DFT results

With DFT-r2SCAN, we obtain for CdB2O4 (space group #66) a volume of 9 Å3/atom.
Calculations on LaAuGe (lanthanum gold germanide) (space group #194) with DFT-PBEsol yield a volume of 23 Å3/atom. Measurements on LaAuGe (P63mc) find a volume of 23.45 Å³/atom (diffraction).
Calculations on CdGeO3 (space group R-3c) with DFT-r2SCAN yield a volume of 10 Å3/atom. In the lab, CdGeO3 (C2/c) shows a volume of 12.98 Å³/atom (diffraction).
Calculations on Kr (space group #194) with HSE06+D3 yield a volume of 56 Å3/atom.
Calculations on Ag3PS4 (space group #121) with DFT-r2SCAN yield a volume of 22 Å3/atom. In the lab, Ag3PS4 (Pmn21) shows a volume of 21.32 Å³/atom (diffraction).
Calculations on In3Se2S (space group #156) (at 3 GPa) with rev-vdW-DF2 yield a volume of 26 Å3/atom.
Calculations on WAlO4 (tungsten aluminum oxide) (space group #71) (at 10 GPa) with PET-MAD-S 1.6 (machine-learned potential) yield a volume of 10 Å3/atom. In experiments on WAlO4 (C2/m) at ambient pressure, the volume is 9.78 Å³/atom (diffraction).
Calculations on Co2Pt (space group Cmcm) (-3.6% uniaxial strain along [100]) with r2SCAN+rVV10 yield a volume of 12 Å3/atom.
With DFT-r2SCAN, we obtain for Ta7Mo (space group I4/mmm) a volume of 18 Å3/atom.
Calculations on HfFe2Pd9 (space group P4/mmm) with PET-OMat-S (machine-learned potential) yield a volume of 15 Å3/atom.
With HSE06+D3, we obtain for C9H7N5 (space group #2) (at 1.5 GPa) a volume of 9 Å3/atom. Experimentally, C9H7N5 (P-1) at ambient pressure has a volume of 10.68 Å³/atom (293 K, diffraction).
With DFT-r2SCAN, we obtain for NbS (niobium sulfide) (space group #187) (+0.75% equibiaxial strain in (0001)) a volume of 16 Å3/atom. When unstrained NbS (P-6m2) is measured, the volume is 15.55 Å³/atom (diffraction).
With BEEF-vdW, we obtain for TiHfTaSe6 (titanium hafnium tantalum selenide) (space group #156) a volume of 25 Å3/atom.
With DFT-PBEsol, we obtain for Sn4Ge4SeSTe6 (space group #6) (-2% equibiaxial strain in (001)) a volume of 26 Å3/atom.
Calculations on VNi2Si3 (space group I-42d) with DFT-PBEsol yield a volume of 13 Å3/atom.
Calculations on C34H54Se2 (space group #2) with HSE06+D3 yield a volume of 8 Å3/atom.
Calculations on Hf3ZrO8 (hafnium zirconium oxide) (space group #121) (-1% equibiaxial strain in (001)) with DFT-PBEsol yield a volume of 11 Å3/atom.
Calculations on YIr2In intermetallic (space group #194) (under uniaxial strain of +3% in the [1-100] direction) with DFT-PBEsol yield a volume of 19 Å3/atom.
Calculations on YTi2Ir2 (space group I4/mmm) with PET-OMat-S (machine-learned potential) yield a volume of 19 Å3/atom.
Calculations on C6H16Al2Cl4N2 (space group #2) (at 0.5 GPa) with HSE06+D3(BJ) yield a volume of 11 Å3/atom.
With PET-MAD-S 1.6 (machine-learned potential), we obtain for Au3Ag2Zn intermetallic (space group #65) (under uniaxial strain of -1.5% in the [100] direction) a volume of 17 Å3/atom.
With DFT-HSE06, we obtain for Sc6AsN5 (space group #157) (-0.5% equibiaxial strain in (0001)) a volume of 16 Å3/atom.
Calculations on tetragonal Mo5Si3 (space group I4/mcm) (+1.5% uniaxial strain along [110]) with PET-OMat-S (machine-learned potential) yield a volume of 14 Å3/atom. Experimentally, unstrained Mo5Si3 (I4/mcm) has a volume of 14.17 Å³/atom (diffraction).
Calculations on anticotunnite Mg2Si (under uniaxial strain of +0.8% in the [001] direction) with BEEF-vdW yield a volume of 20 Å3/atom. As measured, unstrained Mg2Si (Fm-3m) has a volume of 21.34 Å³/atom (diffraction).
With DFT-r2SCAN, we obtain for InGaS3 (space group P61) a volume of 24 Å3/atom.
With DFT-PBEsol, we obtain for HfTa4 intermetallic (space group #69) a volume of 18 Å3/atom.
With DFT-PBEsol, we obtain for Fe2MnPt intermetallic (space group #225) a volume of 13 Å3/atom.
With DFT-PBEsol, we obtain for Ir3Au intermetallic (space group #166) a volume of 15 Å3/atom.
Calculations on Ni2Cu intermetallic (space group #164) (-1.5% equibiaxial strain in (0001)) with EAM (force field) yield a volume of 11 Å3/atom.
Calculations on SbInSeTe2 (space group #160) with rev-vdW-DF2 yield a volume of 30 Å3/atom.
Calculations on Au3PO4 (space group #121) with SevenNet-0 (machine-learned potential) yield a volume of 16 Å3/atom.
With DFT-PBEsol, we obtain for Ti6O (titanium oxide) (space group #163) (+2.4% equibiaxial strain in (10-10)) a volume of 15 Å3/atom. When unstrained Ti6O (P-31c) is measured, the volume is 15.49 Å³/atom (diffraction).